Computed values

When TiP-type HfP (P6₃/mmc) is calculated with r2SCAN, the density of states within about 0.4 eV of the Fermi level is 0.274 states/eV per atom.
When CdS (P63mc) is measured, the ionisation energy is 7.26 eV (photoemission). We ran PBEsol on the (11-20) surface of wurtzite CdS (P63mc) (12.6 Å film) and found that its ionization potential is 6.08 eV.
We ran PBEsol on BAlN₂ (P-4m2) (-1% biaxial strain in the (001) plane, indexed on the ordered cell) and found that its lattice constant a is 2.769 Å and its lattice constant c is 4.163 Å.
When ordered NiGe₀.₅Si₀.₅ (Pmm2) is calculated with PBE, the formation energy is -0.30 eV per atom.
We ran LDA on the (010) surface plane of BeCd₄Se₂Te₃ (Cm) (t_film = 8.7 Å) and found that its ionization potential is 5.73 eV.
We ran BLYP on a thin (11-20)-oriented layer of TiS (roughly 8 Å in thickness, outermost S sites occupied by Se) and found that its density of states within about 0.2 eV of the Fermi level is 0.873 states/eV per atom and its largest spin moment on one atom is 0.011 μB.
When a neutral Mg vacancy (site 1 of 4) in Mg4Se3Te (Cm) (32-atom cell, from the pure elements) is calculated with PBEsol, the formation energy is 4.64 eV.
We ran PBEsol on In5Ga2AlP8 (Pm) and found that its volume is 23.4 Å³ per atom.
When ordered W₀.₂₅Mo₀.₇₅S₂ (P-6m2) is calculated with PBE+D3(BJ), the formation energy is -1.01 eV per atom.
When the (010) surface plane of MnP-type PdGe (Pnma) (t_film = 5.4 Å) is calculated with PBEsol, the surface energy is 1.31 J/m².
When rocksalt LaAs (Fm-3m) is calculated with PW91+SOC (remark: doubtful), the density of states within about 0.2 eV of the Fermi level is 0.098 states/eV per atom.
When a neutral Mo interstitial in WMoTe4 (P-6m2) (24-atom cell, from the pure elements) is calculated with rev-vdW-DF2, the formation energy is 2.73 eV.
When a sheet of Bi3SbTe6 (Cm) (2 layers) is calculated with PBEsol+D3(BJ) (remark: doubtful), the electron affinity is 4.28 eV.
We ran PBE on the (100) surface plane of Zr₄CAs₄ (I4/mmm) (t_film = 9.3 Å) (remark: doubtful: it includes the strain energy of another functional's geometry) and found that its surface energy is 0.52 J/m².
We ran LDA on the (110) surface plane of NiCuAl₂ (P4/mmm) (t_film = 6.2 Å) and found that its density of states within about 0.2 eV of the Fermi level is 0.422 states/eV per atom.
When Zn2SnGeN4 (Pc) is calculated with PET-MAD-S 1.6 (machine-learned potential), the shear modulus (Hill average) is 83.91 GPa, the Young's modulus (Hill average) is 214.5 GPa, the highest zone-centre vibration of the computed cell is 720.2 cm⁻¹, the Poisson's ratio (Hill average) is 0.278, the longitudinal speed of sound in a polycrystal is 6.564 km/s and the transverse speed of sound in a polycrystal is 3.638 km/s.
We ran PBE on In3AlP4 (Amm2) and found that its mean electron effective mass is 0.10 electron masses.
We ran HSE06@PBE on a neutral Se-site vacancy (site 4 of 5) in a sheet of In₄Ga₂Se₅S (supercell size: 36 atoms) (remark: doubtful) and found that its electron affinity is 4.66 eV.
When ordered YGaAl₀.₅In₀.₅N₃ (P1) is calculated with PBE, the lattice constant a is 5.377 Å, the lattice constant b is 6.004 Å and the lattice constant c is 6.020 Å.
When the (100) surface plane of W₂Co₂CSe (Pmn2₁) (t_film = 7.6 Å) is calculated with PBEsol, the mean distance to the nearest neighbour is 2.089 Å, the distance between the film's outermost nuclei is 6.955 Å and the shortest distance between two atoms is 1.850 Å.
When Si₃CGe₂ (I-4m2) is calculated with PET-OMAD-S (machine-learned potential), the volume is 16.9 Å³ per atom.
We ran PBE0@PBE on a neutral O-site vacancy (site 1 of 2) in YSi₂TaO₈ (I-4) (supercell size: 24 atoms) (remark: doubtful) and found that its calculated widest gap near the Fermi level is 3.147 eV.
We ran PBEsol on a neutral Ta vacancy (site 2 of 2) in LiAgTa2O6 (R3) (40-atom cell) and found that its calculated widest gap near the Fermi level is 1.938 eV and its calculated gap between filled and empty levels is 0.000 eV.
When a thin (010)-oriented layer of RhSi (≈9-Å-thick layer) is calculated with PBEsol, the work function is 4.65 eV.
When Te on the S site in PtSnS (P2₁3) (substituted fraction x = 1/8) is calculated with PBEsol, the lattice constant a is 6.165 Å, the mean distance from the doped site to its 4 nearest neighbours is 2.637 Å and the change in volume per atom is 2.721 %.
When the (10-11) surface plane of Gd₂O₂Se (P-3m1) (t_film = 6.0 Å) is calculated with PBEsol, the net magnetic moment is 2.80 μB per atom.
We ran Stillinger-Weber (force field) on ordered Zn₀.₂₅Cd₀.₂₅Hg₀.₅S₀.₇₅Se₀.₂₅ (Pmm2) and found that its volume is 24.3 Å³ per atom.
We ran PET-OMat-S (machine-learned potential) on the (100) surface plane of VCoNiSi₆ (I4mm) (t_film = 7.2 Å) and found that its surface energy is 1.41 J/m².
We ran PBE+D3 on the (11-20) surface plane of ordered In₀.₂Ga₀.₄Al₀.₄Sb (R3m) (t_film = 8.9 Å) and found that its calculated smallest direct gap is 1.079 eV.
As measured, GaN (P63mc) has an ionisation energy of 7.5 eV (p-type; sum of electron affinity and band gap). We ran PW91 on the (10-10) surface plane of wurtzite GaN (P6₃mc) (t_film = 11.2 Å) and found that its ionization potential is 5.76 eV.
In the lab, undoped Ga2O3 (α, corundum, R-3c) shows a band gap of 5.1 eV. When neutral Li at an interstitial site in corundum-type Ga₂O₃ (supercell size: 40 atoms) is calculated with PBE, the calculated widest gap near the Fermi level is 2.763 eV and the calculated gap between filled and empty levels is 0.000 eV.
When Ag on the Ru site in RuAl₂ (I4/mmm) (-0.5% (001) epitaxial strain, dopant fraction 1/9) is calculated with SevenNet-l3i5 (machine-learned potential), the substitution energy is 2.21 eV.